Calculations on lanthanum nickel germanide (LaNi2Ge2) in I4/mmm (-0.5% uniaxial strain along [001]) with DFT (LDA) yield a volume of 16.5 Å³ per atom.

Calculations on lithium osmium iron nitride (Li2OsFeN6) in R-3 (at 16 GPa) with MACE-MPA-0 (machine-learned potential) yield a volume of 8.8 Å³ per atom.

Calculations on anti-Ruddlesden-Popper Ba4Sb2O with SCAN yield a volume of 36.3 Å³ per atom. Experimentally, it has a volume of 33.55 Å³/atom (diffraction).

Calculations on rock-salt SnSe in Fm-3m (+2.4% biaxial strain in the (110) plane) with DFT (LDA) yield a volume of 26.3 Å³ per atom. As measured, unstrained SnSe (Fm-3m) has a volume of 27.27 Å³/atom (diffraction).

Calculations on ZrHfSi2O8 in C222 with DFT-PBEsol yield a volume of 11.3 Å³ per atom.

Calculations on SrTiO3 in P63/mmc (+3.6% biaxial strain in the (0001) plane) with CHGNet 0.3.0 (machine-learned potential) yield a volume of 13.3 Å³ per atom. Experimentally, unstrained SrTiO3 (Pm-3m) has a volume of 11.91 Å³/atom (diffraction).

With DFT-PBE, we obtain for SiNbTa2O8 in P-4m2 a volume of 10.6 Å³ per atom.

Calculations on intermetallic Li2Ba2Cd3Sn3 in Cm (-2.25% biaxial strain in the (100) plane) with DFT-PBEsol (remark: doubtful: the k-mesh, or the interpolation on it, may be too coarse) yield a volume of 26.4 Å³ per atom.

Calculations on barium palladium phosphide (BaPd2P2) in P4/mmm with DFT-PBEsol yield a volume of 20.1 Å³ per atom.

Calculations on Ba5Ni4CO13 in Pm with PBE+U yield a volume of 14.3 Å³ per atom.

Calculations on Ge3N2 in R3m with DFT-PBE yield a volume of 14.1 Å³ per atom.

With DFT-PBEsol, we obtain for TiC (titanium(IV) carbide) in P63mc a volume of 11.5 Å³ per atom. Experiment gives TiC (Fm-3m) a volume of 10.13 Å³/atom (diffraction).